Simulation summary

Crystal  Symmetry  Case  Method  Remark  Result  measured
ZnPt$_{2}$Ge$_{2}$  P$\bar{3}$m1, No. 164  -  DFT-PBEsol  -  formation energy -0.35 eV per atom  -
Fe2Ga2S5  P63/mmc  -  mBEEF  doubtful: it includes the strain energy of another functional's geometry  formation energy -0.58 eV per atom  -
Pd$_{6}$TiSc  P4/mmm, No. 123  (001)-plane biaxial strain: -1%  DFT-PBEsol  doubtful  density of states within about 0.2 eV of the Fermi level 0.494 states/eV per atom  -
vanadium dioxide (VO$_{2}$)  Pbcn, No. 60  -  DFT (r2SCAN)  -  density 4.723 g/cm³; mean distance to the nearest neighbour 1.827 Å; lattice constant a 4.463 Å; lattice constant b 5.376 Å; lattice constant c 4.862 Å; mean distance from the V site to its 6 nearest neighbours 1.934 Å  VO2 (P21/c): density = 4.65 g/cm³
Cs$_{6}$TeSO$_{8}$F$_{2}$  F$\bar{4}$3m, No. 216  (111)-plane biaxial strain: -3%  hybrid DFT (HSE06)  -  volume 24.4 Å³ per atom  -
AlTl$_{2}$Mn$_{5}$  I4/mmm, No. 139  -  vdW-DF-cx  not the ground state  density of states within about 0.2 eV of the Fermi level 0.857 states/eV per atom; spin polarisation near the Fermi level 3.89 %; largest spin moment on one atom 2.347 μB  -
GdPd2Ga3  P6/mmm  -  hybrid DFT (HSE06)  -  density of states within about 0.2 eV of the Fermi level 0.322 states/eV per atom; spin polarisation near the Fermi level -1.64 %; largest spin moment on one atom 7.123 μB  -
TiZrN$_{2}$  C2/m, No. 12  -1.5% uniaxial deformation along [100]  DFT-PBEsol  -  volume 10.6 Å³ per atom  -
CB$_{4}$Cl$_{6}$O  R3m, No. 160  under an applied pressure of 1 GPa  PET-OMAD-S+D3(BJ) (machine-learned potential)  -  volume 18.9 Å³ per atom  CB4Cl6O (R3m) at ambient pressure: volume = 22.69 Å³/atom (292 K, diffraction)
Ti3ZrO8  P-42m  -  SevenNet-0 (machine-learned potential)  -  volume 10.4 Å³ per atom  -
Sn$_{2}$Cu$_{3}$Pd$_{3}$  Pmmm, No. 47  -  WC  -  density of states within about 0.2 eV of the Fermi level 0.408 states/eV per atom  -
Pd$_{2}$GdSi$_{2}$  I4/mmm, No. 139  uniaxial strain ∥ [001]: -4.5%, transverse dimensions constant  PBEsol+U  -  magnetic moment 1.43 μB per atom  -